Calculated properties

CsH₂I (Pmmn) (+2.4% biaxial strain in the (001) plane) was studied in MS2, where its theoretical band gap equals 4.87 eV.
WNi₂ (Cmcm) was studied in PBEsol+SOC, where its theoretical band gap equals 0.00 eV.
Zr₃PdZn₂ (P4/mmm) was studied in HISS, where its theoretical band gap equals 0.00 eV.
Hf₃Co₆AlIn₂ (Immm) was studied in PBEsol+DMFT, where its theoretical band gap equals 0.00 eV.
Ti₂SnS₅Se (P3m1) was studied in DFT-LDA, where its theoretical band gap equals 0.00 eV.
Sc₃NiZn₂ (P4/mmm) was studied in HSE, where its theoretical band gap equals 0.00 eV.
Ir4As4Te3Se (R3) was studied in HSE, where its theoretical band gap equals 1.52 eV.
Ga₂AlNP₂ (Imm2) (-3% biaxial strain in the (001) plane, other dimensions held) was studied in HSE, where its theoretical band gap equals 1.05 eV.
NiSi (Immm) was studied in rev-vdW-DF2, where its theoretical band gap equals 0.00 eV. When NiSi (Pnma) is measured, the band gap is 0 eV (a metal, no gap).
TiIrGe (P6̄m2) (-0.75% uniaxial strain along [0001]) was studied in v2-sregTM, where its theoretical band gap equals 0.00 eV. In the lab, unstrained TiIrGe (Pnma) shows a band gap of 0 eV (a metal, no gap).
MnAl (Pm-3m) (-0.8% biaxial strain in the (110) plane) was studied in HSE, where its theoretical band gap equals 0.00 eV.
Zr₃IrCuNiAl₃ (P6̄) was studied in HSE, where its theoretical band gap equals 0.00 eV.
Ca₂Sn₃PbTe₆ (C2) was studied in HSE, where its theoretical band gap equals 1.09 eV.
Within HSE, Zn₄Sn₃GeN₈ (P1) is found to have a theoretical band gap of 1.77 eV.
AlInNb₂O₈ (Cm) was studied in BEEF-vdW, where its theoretical band gap equals 3.35 eV.
Within GGA-PBEsol, NbRh₂Al (P4/mmm) is found to have a theoretical band gap of 0.00 eV.
Within evGW0@r2SCAN, ZrSn2S3Se3 (P3m1) (-0.75% uniaxial strain along [11-20]) is found to have a theoretical band gap of 1.41 eV.
RbKAu₂C₄ (I4/mmm) was studied in PBEsol+D3(BJ), where its theoretical band gap equals 2.00 eV.
PrAuSn (P6₃mc) was studied in HSE, where its theoretical band gap equals 0.00 eV.
Within HSE, Ru₂Ni (P3̄m1) is found to have a theoretical band gap of 0.00 eV.
Within mBEEF, NaInAs₂O₇ (C2) is found to have a theoretical band gap of 3.17 eV.
Within HSE, Cu₄S₃O (I4̄2m) (at 5 GPa) is found to have a theoretical band gap of 0.00 eV.
Within HSE12, TaGa (Cmcm) is found to have a theoretical band gap of 0.00 eV.
Within GGA-PBEsol, In₇PAs₆ (R3m) (+1% uniaxial strain along [11-20]) is found to have a theoretical band gap of 0.00 eV.